Computed values

Within DFT (LDA), Mg$_2$ZnO$_3$ [I4/mmm] (biaxial ε$_∥$ = +1.5%, (001) plane) is found to have a calculated band gap of 2.27 eV. lithium metaniobate [R3m] was studied in HSE06@PBE, where its calculated band gap equals 4.57 eV. Experimentally, LiNbO3 (R3c) has a band gap of 4.0 eV (approximate). BiSb3Se3Te3 [R3m] (+1.6% uniaxial strain along [100]) was studied in PBE+D3(BJ), where its calculated band gap equals 0.16 eV. Within PW91, hexagonal zinc monoselenide is found to have a calculated band gap of 1.16 eV. As measured, it has a band gap of 2.8 eV (wurtzite, 0 K, direct). Within DFT (PBEsol), GaAl$_3$As$_4$ [Cc] is found to have a calculated band gap of 1.30 eV. In experiments on Ga0.25Al0.75As (alloy, F-43m), the band gap is 2.0 eV (300 K, indirect, Schottky barrier photoresponse). Within DFT (r2SCAN), CdZnSeTe [P3m1] is found to have a calculated band gap of 1.19 eV. Na$_6$Cl$_5$Br [Cmmm] (biaxial ε$_∥$ = -1%, (010) plane) was studied in PBE0@PBE, where its calculated band gap equals 6.87 eV. Pb4S2SeTe [R3m] (-3% biaxial strain in the (0001) plane) was studied in DFT (r2SCAN), where its calculated band gap equals 0.32 eV. Within HSE06@PBE, Ge$_2$N$_2$O [Cmc2$_1$] is found to have a calculated band gap of 4.09 eV. Cd$_4$HgS$_5$ [P3m1] was studied in HSE06@PBE, where its calculated band gap equals 1.34 eV. defect chalcopyrite cadmium gallium sulfide [I$\bar{4}$] (+3% strain applied along the [100] axis) was studied in HSE06@PBE, where its calculated band gap equals 3.09 eV. In the lab, unstrained CdGa2S4 (I-4) shows a band gap of 3.44 eV. Within DFT (r2SCAN), PbBi2TiO6 [R3] (+1% biaxial strain in the (0001) plane) is found to have a calculated band gap of 2.26 eV. C54 RuAl$_2$ (+2% strain applied along the [100] axis) was studied in DFT (r2SCAN), where its calculated band gap equals 0.27 eV. Measurements on unstrained RuAl2 (Fddd) find a band gap of 0.3 eV (polycrystal, 95% dense, Arrhenius fit of resistivity above 500 K). Zn$_2$HfSnO$_6$ [R3] (biaxial ε$_∥$ = -1%, (0001) plane) was studied in HSE06@PBE, where its calculated band gap equals 4.62 eV. HgBe4Te5 [I-4] was studied in DFT (r2SCAN), where its calculated band gap equals 2.09 eV. LiGaBr4 [Cmmm] (on the lattice of LiAlBr4) was studied in PBE0, where its calculated band gap equals 3.13 eV. PbSbAsO6 [P-31c] (+2.4% biaxial strain in the (0001) plane, other dimensions held) was studied in HSE06@PBE, where its calculated band gap equals 2.90 eV. Within DFT (PBE), Hf$_2$GeSiO$_8$ [I$\bar{4}$m2] (under +1.5% shear between [110] and [001]) is found to have a calculated band gap of 4.88 eV. Within DFT (PBEsol), Ga$_4$PAs$_3$ [Pmm2] is found to have a calculated band gap of 0.72 eV. Measurements on Ga4PAs3 (alloy, F-43m) find a band gap of 1.72 eV (film, photoluminescence). VCrB$_7$C [Pm] was studied in DFT (LDA), where its calculated band gap equals 0.00 eV. Within DFT (PBEsol), Ga$_2$BAs$_3$ [P3m1] (biaxial ε$_∥$ = -1%, (0001) plane) (remark: doubtful: the gap is so narrow that the bands may be crossed or inverted) is found to have a calculated band gap of 0.13 eV. Within PBE0, berthierite (FeSb$_2$S$_4$) [Pnma] is found to have a calculated band gap of 2.32 eV. In2SeS [P-3m1] (-0.5% biaxial strain in the (0001) plane) was studied in PBE+D3(BJ), where its calculated band gap equals 0.67 eV. Within GW (G₀W₀@PBE), HfSn$_3$O$_8$ [P$\bar{4}$m2] is found to have a calculated band gap of 2.12 eV. Within DFT (PBE), GdInGa$_2$O$_6$ [Cm] is found to have a calculated band gap of 1.59 eV. Within DFT (r2SCAN), potassium chromite [C2/m] is found to have a calculated band gap of 2.61 eV. An isolated sheet of CaH$_4$ZnO$_4$ (biaxial in-plane strain ε = +0.5%) was studied in GLLB-SC, where its calculated band gap equals 6.97 eV. Bi$_3$SbSTe$_5$ [P1] was studied in HSE06@PBE, where its calculated band gap equals 0.60 eV. K$_5$CsS$_6$ [Amm2] was studied in DFT (PBEsol), where its calculated band gap equals 1.41 eV. VNiTa$_2$Si$_2$ [Amm2] (at 6 gigapascals) was studied in DFT (LDA), where its calculated band gap equals 0.00 eV. NaNdZr2O6 [Fm-3m] was studied in WC, where its calculated band gap equals 0.00 eV. Within GW (G₀W₀@PBE), zinc-blende boron monophosphide [F$\bar{4}$3m] (biaxial ε$_∥$ = +0.8%, (001) plane) is found to have a calculated band gap of 1.84 eV. Measurements on unstrained BP (F-43m) find a band gap of 2.1 eV.